Computed values

[r2SCAN] Th2CsAs2P(0001) surface (P-3m1), a different cut (remark: may be polar): surface energy = 0.81 J/m^2
[r²SCAN+rVV10] Na7Mg8CdOF23 (Pm): formation enthalpy = -3.46 eV per atom
[r2SCAN] Co3NbTa2Si3(131) surface (Amm2): surface energy = 2.36 J/m^2
[HSE06, as a correction to r²SCAN+rVV10] CdOHCl(10-10) surface (P63mc): ionisation energy calculated with HSE06 = 8.41 eV, electron affinity χ of the lowest-energy surface calculated with HSE06 = 4.35 eV
[HSE06] Al3Ga2InAs6 (C222): computed band gap Eg = 1.79 eV
[r²SCAN+U] NaMn2V2P3O12 (C2/c): magnetization M = 0.00 μB/atom
[r²SCAN+rVV10] Cd12Hg2CuGdS16 (I-42m): V/N = 24.9 Å³/atom
[r2SCAN] V3GaO9 (P63/m): magnetization M = 0.00 μB/atom
[r²SCANh] Ga16Ca7SiSe16S16 (P2): D_calc = 3.98 g/cm^3, energy relative to competing phases = 75 meV per atom
[r2SCAN] SnCo16Si15 (R3): formation enthalpy = -0.40 eV per atom
[r2SCAN] AlZnPd2(110) surface (Fm-3m): work function = 4.81 eV
[r2SCAN] TcW7TaLu15O48 (P1): formation enthalpy = -3.22 eV per atom
[r²SCAN+rVV10] Ga3In2Sb3As2(100) surface (Imm2): valence band maximum below the vacuum level = 4.91 eV
[r²SCAN+rVV10] WMg2Sr4TeO12(111) surface (P-1): surface energy = 1.55 J/m^2
[r²SCAN+rVV10] Al2TiS4 (P-3m1), (0001) surface: work function = 3.18 eV
[r²SCAN+U] W3V5O20 (P1): V/N = 12.7 Å³/atom
[r²SCAN+rVV10] Y4As2Se3 (P-3m1): magnetization M = 0.00 μB/atom
[r²SCAN+rVV10] CrAgSe2 (R3m): shear elastic modulus = 25 GPa, elastic modulus (E) = 68 GPa
[r2SCAN] V2Ca3O8 (Fddd): D_calc = 3.28 g/cm^3, energy relative to competing phases = -17 meV per atom, cohesive energy Ec = 6.04 eV per atom [experiment: V2Ca3O8 (II, trigonal, R3c): density 3.172 g/cm³]
[r²SCAN+rVV10] Al2BeSiN4 (I-42m): bulk elastic modulus = 221 GPa
[r2SCAN] D022 Ni3Nb(112) surface, non-spin-polarized: work function = 4.80 eV
[r2SCAN] MoThNa2O6 (Pna21): magnetization M = 0.00 μB/atom
[rev-vdW-DF2] BiTeI (P3m1): formation enthalpy = -0.35 eV per atom [experiment: formation enthalpy -82.58 kJ/mol (298 K, EMF data of Aliev and Babanly 2008)]
[a learned potential (on structures that it relaxed and DFT didn't)] K2BaO2 (P-3m1), ion: O, by: vacancy, directions: 1: MLIP migration energy for vacancy-mediated O diffusion along the most favorable pathway = 0.67 eV
[a learned potential, on slabs that it relaxed and DFT didn't] KMg4Te4I (P213): weighted surface energy ⟨γ⟩ from the Wulff construction (slabs optimised with an ML potential, not with DFT) = 0.38 J/m^2, fractional contribution of the dominant facet family to the Wulff surface area, using MLFF-relaxed rather than DFT-relaxed slabs = 63 %, Wulff shape flatness (MLIP-relaxed slabs, no DFT relaxation) = 1, equilibrium crystal shape (ECS) elongation from MLFF-relaxed slabs without DFT relaxation = 1, sphericity Ψ of the Wulff construction from slabs optimized with a machine-learned interatomic potential and not with DFT = 0.94
[r2SCAN] Zr2ScNaN4 (R-3m), neutral V_N: vacancy-induced change in total magnetic moment = 0.00 μ_B
[r2SCAN] tetragonal Cu3AsS4(110) surface: surface energy = 0.38 J/m^2
[r2SCAN] MnCa3N3 (R-3c): V/N = 15.9 Å³/atom
[r²SCAN+rVV10] chalcopyrite SnMgSb2: D_calc = 4.68 g/cm^3, energy relative to competing phases = 22 meV per atom, cohesive energy Ec = 2.91 eV per atom
[r2SCAN] AlFe6Zr4Si (P-3m1): formation enthalpy = -0.38 eV per atom
[r2SCAN] Hf2ZnCaO6 (R-3): magnetization M = 0.00 μB/atom
[HSEsol] KAs3O6 (P21): computed band gap Eg = 4.76 eV